* AuAgSr$_{2}$AsPO$_{8}$ (Amm2, #38): HSE06 longitudinal acoustic velocity (polycrystalline average) 4.753 km s⁻¹, transverse acoustic velocity v$_{T}$ in polycrystalline form 2.307 km s⁻¹, θ$_{D}$ from elastic constants 314.6 K
* CoIr3Sb4Te4 (R3): PBEsol longitudinal acoustic velocity (polycrystalline average) 4.761 km s⁻¹, transverse acoustic velocity v$_{T}$ in polycrystalline form 2.788 km s⁻¹, θ$_{D}$ from elastic constants 331.9 K
* BaSi2 (P6/mmm): PBEsol longitudinal acoustic velocity (polycrystalline average) 4.702 km s⁻¹, transverse acoustic velocity v$_{T}$ in polycrystalline form 2.639 km s⁻¹, θ$_{D}$ from elastic constants 302.4 K [experiment: BaSi2 (Pnma): longitudinal speed of sound = 4.1 km/s (measured sound velocity), Debye temperature = 260 K]
* V$_{4}$WNb (F$\bar{4}$3m, #216): MACE-MPA-0 (machine-learned potential) longitudinal acoustic velocity (polycrystalline average) 6.174 km s⁻¹, transverse acoustic velocity v$_{T}$ in polycrystalline form 3.267 km s⁻¹, θ$_{D}$ from elastic constants 442.7 K
* Li2BeSi (F-43m): PET-OMAD-S (machine-learned potential) longitudinal acoustic velocity (polycrystalline average) 8.568 km s⁻¹, transverse acoustic velocity v$_{T}$ in polycrystalline form 5.335 km s⁻¹, θ$_{D}$ from elastic constants 773.0 K
* LiAg3TiSe4 (P-43m): SevenNet-l3i5+D3(BJ) (machine-learned potential) longitudinal acoustic velocity (polycrystalline average) 2.850 km s⁻¹, transverse acoustic velocity v$_{T}$ in polycrystalline form 1.228 km s⁻¹, θ$_{D}$ from elastic constants 142.4 K
* AgPtY$_{2}$ (Fm$\bar{3}$m, #225): PET-OMAD-S (machine-learned potential) longitudinal acoustic velocity (polycrystalline average) 3.961 km s⁻¹, transverse acoustic velocity v$_{T}$ in polycrystalline form 1.972 km s⁻¹, θ$_{D}$ from elastic constants 237.3 K
* Mo$_{2}$Ti$_{2}$CN (Imm2, #44): PBEsol longitudinal acoustic velocity (polycrystalline average) 7.011 km s⁻¹, transverse acoustic velocity v$_{T}$ in polycrystalline form 3.769 km s⁻¹, θ$_{D}$ from elastic constants 543.7 K